Calculated properties

Q: What does PET-MAD-S 1.6 (machine-learned potential) give for monoclinic AsGa2InSb2 (space group Cm, No. 8)?
A: The atomic volume is 28.6 A^3/atom.

Task: estimate the MACE-MPA-0 (machine-learned potential) result for orthorhombic IrSn4 (space group Ccce, No. 68) (+1.5% biaxial strain in the (001) plane).
Answer: E_strain 3.648 meV atom⁻¹ and average in-plane stress (tensile positive) 1.605 GPa

Task: estimate the WC result for Ba2BiTaO6 (space group C2/m) (-0.5% biaxial strain in the (100) plane).
Answer: E_strain 0.721 meV atom⁻¹ and average in-plane stress (tensile positive) -1.487 GPa

Task: estimate the DFT-PBE result for monoclinic Cd5S3Se2 (space group Cm, No. 8).
Answer: distance from cadmium to the closest atom in its first coordination shell 2.565 Å and longest Cd–neighbour distance in the first coordination sphere 2.680 Å

Task: estimate the BLYP result for cubic Ge4SSe3 (space group Pm-3m, No. 221) (remark: doubtful: it includes the strain energy of another functional's geometry).
Answer: enthalpy of formation -0.14 eV atom⁻¹

Task: estimate the HSE06@PBE result for trigonal HfS4Sn (space group P-3m1, No. 164).
Answer: theoretical Eg (direct) 2.510 eV

Q: What does GFN1-xTB (tight binding) give for 14H-CSi (space group P3m1, No. 156) (-1.2% biaxial strain in the (0001) plane)?
A: The E_strain is 5.103 meV atom⁻¹ and the average in-plane stress (tensile positive) is -6.137 GPa.

Task: estimate the MACE-MPA-0 (machine-learned potential) result for ilmenite CdO3Sn (-1% biaxial strain in the (0001) plane).
Answer: atomic volume 13.4 A^3/atom

Q: What does MACE-MPA-0 (machine-learned potential) give for rhombohedral Cr2Hf2N5Nb (space group R3m, No. 160)?
A: The enthalpy of formation is -1.09 eV atom⁻¹.

Q: What does DFT-PBEsol give for cubic ClCuF (space group F-43m, No. 216)?
A: The net magnetization is 0.00 μB/atom.

Task: estimate the PET-OMAD-S+D3(BJ) (machine-learned potential) result for rhombohedral AlGa3InSb5 (space group R3m, No. 160).
Answer: enthalpy of formation -0.03 eV atom⁻¹

Task: estimate the PET-MAD-S 1.6 (machine-learned potential) result for hexagonal Cl2KPPb2 (space group P-6m2, No. 187) (at 8 GPa).
Answer: atomic volume 24.4 A^3/atom

Q: What does EAM (force field) give for rhombohedral Cu4Ni (space group R-3m, No. 166)?
A: The elastic tensor component C44 is 48.44 GPa, the Poisson's ratio (Voigt–Reuss–Hill average) is 0.313, the speed of sound (longitudinal, polycrystalline) is 4.869 km/s, the polycrystalline shear wave velocity is 2.538 km/s and the elastic-constant Debye temperature TD is 373.1 K.

Q: What does PET-OMat-S (machine-learned potential) give for rock-salt SbSn?
A: The compression modulus is 48 GPa.

As measured, YAlO3 (perovskite, Pnma) has a formation enthalpy of -1813.4 kJ/mol (298 K).
Task: estimate the LAK result for YAlO3 (space group Imma) (remark: doubtful: it includes the strain energy of another functional's geometry).
Answer: enthalpy of formation -3.64 eV atom⁻¹

In the lab, unstrained In2O3 (R-3c) shows a volume of 12.61 Å³/atom (diffraction).
Task: estimate the DFT-PBE result for corundum-type In2O3 (-1% biaxial strain in the (0001) plane).
Answer: atomic volume 13.1 A^3/atom